Calculated properties

phenacite (Be2SiO4) by DFT (PBE) → bulk modulus B 175 GPa; vs measured: bulk modulus 201 GPa (high-pressure X-ray diffraction)
CsErZnSe3 (space group Cmcm) by rVV10 → cell length a 4.169 angstrom, lattice constant b 15.829 angstrom, c lattice constant 10.953 angstrom; vs measured: a = 4.117, b = 15.816, c = 10.857 Å (153 K, diffraction, on the paper's own axes)
Gd2O3 (space group Ia-3) by DFT (r2SCAN) → net magnetic moment μ 0.00 Bohr magnetons per atom
Cu6Sn5 (space group C2/c) by DFT (r2SCAN) → ΔHf 0.02 eV atom⁻¹; vs measured: formation enthalpy -77.4 kJ/mol (η', 298 K)
Rh2O3 (space group R-3c), at the r2SCAN geometry by TASK → calculated Eg 0.92 eV; vs measured: band gap 1.4 eV (I)
CaB6 (space group Pm-3m) by vdW-DF3-opt2 → ΔHf -0.41 eV atom⁻¹; vs measured: formation enthalpy -28.6 kcal/mol (298 K)
Rb3Ti3O(PO4)3(P2O7) (space group Pca2_1) by r2SCAN+D4 → cell length a 18.275 angstrom, lattice constant b 6.306 angstrom, c lattice constant 14.793 angstrom; vs measured: a = 18.297, b = 6.304, c = 14.794 Å (orthorhombic, single crystal, 296.15 K, single-crystal XRD, on the paper's own axes)
ferrite (Fe) by rev-vdW-DF2 → bulk modulus B 210 GPa; vs measured: bulk modulus 160 GPa (bcc)
BaV6O11 (space group P6_3/mmc) by DFT (PBEsol) → shear modulus of a randomly oriented polycrystal 93.3 GPa, tensile modulus (isotropic) 242 GPa, Poisson's ratio (polycrystalline average) 0.296
LuCo3B2 (space group P6/mmm) by optB88-vdW → cell length a 4.938 angstrom, c lattice constant 3.017 angstrom; vs measured: a = 4.959, c = 3.035 Å (298 K)
δ-Y2S3 (space group P2_1/m), at the r2SCAN geometry by DD-RSH-CAM with spin-orbit coupling → calculated minimum direct band gap 2.79 eV; vs measured: band gap 2.58 eV (monoclinic)
rock-salt MnO by r2SCAN+rVV10 → ΔHf -1.92 eV atom⁻¹; vs measured: formation enthalpy -2 eV/atom (cubic, 298 K)